First-principles data

Ir2MoTi3 (Cmmm, orthorhombic), -0.5% equibiaxial strain in (001) by MACE-MPA-0 (machine-learned potential) -> lowest optical-branch frequency at the BZ center (negative for an imaginary mode) 86.56 cm-1
KHSe (Ama2, orthorhombic) by DFT (PBEsol) -> electron effective mass 0.45 m0
Ba2SiGeO6 (Fm-3m) by MACE-MPA-0 (machine-learned potential) (remark: without LO-TO splitting) -> ω_max(Γ) 611 cm-1
InPdTiZr (P4mm, tetragonal) by MACE-MPA-0 (machine-learned potential) -> lowest optical-branch frequency at the BZ center (negative for an imaginary mode) 77.58 cm-1
NiPt2Si6 (P-3m1, trigonal) by AM05 -> volume per atom 15 Å³/atom
LiMgPtP (F-43m) by TM -> volume per atom 14 Å³/atom
K3GeSe3 (C2/m, monoclinic), ε_biax = -3.6% in the (010) plane, all other strains zero by HSE06 hybrid DFT -> calculated band gap Eg 2.9 eV
ZnCd2MgTe4 (Amm2, orthorhombic) by DFT (PBEsol) -> mh* (harmonic average over directions) 0.205 m0, Voigt–Reuss–Hill shear modulus 15.07 GPa, modulus of elasticity (Hill average) 40.33 GPa, Poisson's ratio (Voigt–Reuss–Hill average) 0.338, aggregate compressional wave velocity VP 3.409 km s⁻¹
BiTaO4 (C2) by optB88-vdW -> volume per atom 16 Å³/atom [measured: BiTaO4 (Pnna): volume = 13.72 Å³/atom (diffraction)]
delafossite copper indium oxide (R-3m, rhombohedral), under uniaxial strain of -0.5% in the [0001] direction by evGW@r²SCAN -> calculated smallest direct gap 2.879 eV
VSr3AsO8 (R3m, rhombohedral) by r²SCAN+D3(BJ)-ATM -> volume per atom 14 Å³/atom
TaNb3AsBi3 (Pmm2, orthorhombic), +2.4% strain along [010], no Poisson relaxation by DFT (PBEsol) -> lowest optical-branch frequency at the BZ center (negative for an imaginary mode) 41.74 cm-1
GaSc2N3 (P-3m1, trigonal), +1% equibiaxial strain in (0001) by PBE0-1/3 -> calculated smallest direct gap 4.617 eV
AuSrAs (P-6m2, hexagonal) by optB88-vdW -> average DOS within approximately ±0.2 eV of the Fermi level 0.041 states/eV per atom
gamma''-Ni3Nb (I4/mmm, tetragonal) by r²SCAN+SOC -> average DOS within approximately ±0.2 eV of the Fermi level 0.398 states/eV per atom, Fermi velocity averaged over the Fermi surface 4.187 10⁵ m/s
TlRb2NaF6 (R-3, rhombohedral), -1.5% equibiaxial strain in (0001) by HSE06 hybrid DFT -> calculated smallest direct gap 5.715 eV